Calculated properties

According to PET-OMat-S (machine-learned potential), ordered CuGa0.5Al0.5Te2 (I-4) has a V/N of 28.1 Å3/atom. According to GFN1-xTB (tight binding), ordered Sn0.125Si0.875C (Pm) (-0.75% (001) biaxial strain) has a CBM effective mass of 0.58 mₑ. At the LDA level, 2H-WSe2 (P63/mmc) shows a computed bandgap of 0.84 eV. Experimentally, WSe2 (P63/mmc) has a band gap of 1.23 eV. At the PBE level, SmSbTe (P4/nmm) shows a DOS near EF (about ±0.2 eV) of 2.474 states/eV per atom, a spin polarization near the Fermi level of 78.61 % and a maximum spin magnetic moment on a single atom of 5.325 μ_B. According to PBEsol, a 2D slab of diphosphorus triselenide (P2Se3) (+1% in-plane uniaxial strain perpendicular to the shortest lattice vector) has an in-plane strain perpendicular to the loading direction of -0.935 %. According to LDA, half-Heusler TaFeSb (+3% uniaxial deformation along [110], cell otherwise fixed) (remark: doubtful) has a directionally averaged hole effective mass (harmonic mean) of 0.961 mₑ. At the MACE-MPA-0 (machine-learned potential) level, LiHNb2O6 (R3) (under an applied pressure of 1.5 GPa) shows a V/N of 10.2 Å3/atom. According to LDA, SiGe3 (P-4m2) has a V/N of 21.2 Å3/atom. According to PBEsol, ordered K0.5Na0.5I (R-3m) (-3% (0001) biaxial strain) has a computed bandgap of 3.67 eV. At the MS2 level, LiZr2S4 (C2/m) shows a DOS near EF (about ±0.2 eV) of 0.342 states/eV per atom. At the PBE level, Zr2NTe (Pmm2) shows a DOS near EF (about ±0.2 eV) of 0.582 states/eV per atom. According to LAK, D022 TiAl3 (I4/mmm) has a formation enthalpy of -0.43 eV atom⁻¹. Experimentally, it has a formation enthalpy of -145.6 kJ/mol (300 K). At the GFN1-xTB (tight binding) level, GeSi5 (I-4m2) (remark: without LO-TO splitting) shows a highest phonon wavenumber at q = 0 (without LO–TO splitting) of 440 cm-1. According to LDA, Ba2PbSb2 (Cmc21) has a formation enthalpy of -0.87 eV atom⁻¹. At the vdW-DF-cx level, Hf2TiTe6 (P-3m1) shows a V/N of 28.6 Å3/atom. According to PBE, CaSrTi2O6 (Pmm2) (-1% biaxial strain in the (001) plane) has a maximum first-shell bond length around oxygen of 1.956 Å and a relative change in the (001) interplanar spacing of 2.744 %. At the rev-vdW-DF2 level, KNbO3 (Pm-3m) (-2.4% uniaxial strain along [111], other dimensions held) (remark: doubtful: the result may have an error that comes from the set-up or the analysis) shows a CBM effective mass of 0.38 mₑ. At the r2SCAN level, germanium(IV) selenide (GeSe2) (P63/mmc) (remark: doubtful: it includes the strain energy of another functional's geometry) shows an energy per atom referenced to the Fdd2 structure of 425.7 meV atom⁻¹. According to HSE06, Ba2LaPO6 (Fm-3m) has a computed minimum vertical band gap of 5.765 eV. According to PBE, LaFePtSi2 (I-4m2) has a formation enthalpy of -0.84 eV atom⁻¹. According to LDA, Na2S (P63/mmc) (at 8 GPa) has a V/N of 16.1 Å3/atom. Measurements on Na2S (Fm-3m) at ambient pressure find a volume of 23.39 Å³/atom (diffraction). At the PBE level, Li2Ag3F6 (C2/m) shows a crystal density of 5.285 g/cm³, an average distance from each atom to its closest neighbor of 2.012 Å, a lattice parameter a of 5.578 Å, a cell length b of 5.413 Å, a c lattice constant of 9.565 Å and a conventional unit cell angle β of 100.7 °. According to rev-vdW-DF2, Fe3Ni3Se8 (C2/m) has a DOS near EF (about ±0.4 eV) of 0.805 states/eV per atom, a spin polarization near the Fermi level of -12.86 % and a maximum spin magnetic moment on a single atom of 0.733 μ_B. According to PBE+D3, Sn2CGe (Pmn21) has a DOS near EF (about ±0.2 eV) of 0.083 states/eV per atom.